compound & space group & system & measured & functional & remark & result \\
\hline
KNaS & Pnma & Br substituting for S, 1 in 8 & - & PBEsol & - & calculated max. energy gap near E_F 2.167 eV; calculated HOMO-LUMO energy gap ΔE_HL 0.000 eV \\
ZnGa2SSe3 & P1 & Li substituting for Zn, 1 in 5 & - & r²SCAN-L & - & calculated max. energy gap near E_F 2.069 eV; calculated HOMO-LUMO energy gap ΔE_HL 0.000 eV \\
herzenbergite (stannous sulfide) & - & Ge replacing S, 1 in 16 & undoped SnS (Pnma): band gap 1.01 eV (powder, diffuse reflectance spectroscopy) & HSE06 & - & calculated max. energy gap near E_F 0.504 eV; calculated HOMO-LUMO energy gap ΔE_HL 0.000 eV \\
Ga7PAs2Sb4 & Imm2, #44 & Sn replacing As (site 2 of 2), 1 in 4 & - & HSE06 & - & calculated max. energy gap near E_F 0.610 eV; calculated HOMO-LUMO energy gap ΔE_HL 0.000 eV \\
Sr2Cu2ZnO2S2 & I4/mmm, #139 & Cl replacing S, 10% Cl & undoped Sr2Cu2ZnO2S2 (I4/mmm): band gap 2.5 eV & r²SCAN+D4 & - & calculated max. energy gap near E_F 1.130 eV; calculated HOMO-LUMO energy gap ΔE_HL 0.000 eV \\
Al7P3As4 & R3m, #160 & neutral As vacancy defect (site 4 of 4), 42-atom cell & - & HSE12s & doubtful & calculated max. energy gap near E_F 0.818 eV; net magnetic moment of the simulation cell (spin only) 0.500 μB; largest local spin magnetic moment μ_spin 0.047 μB \\
Ag3AsS4 & Pmn21 & - & - & HSE06 & - & calculated max. energy gap near E_F 1.652 eV; calculated HOMO-LUMO energy gap ΔE_HL 1.652 eV \\
zinc-blende ZnS & F-43m & Se substituting for Zn, 1 in 27 & ZnS (sphalerite, F-43m): band gap 3.8 eV (p-type) & revTPSS & - & calculated max. energy gap near E_F 1.413 eV; calculated HOMO-LUMO energy gap ΔE_HL 1.413 eV \\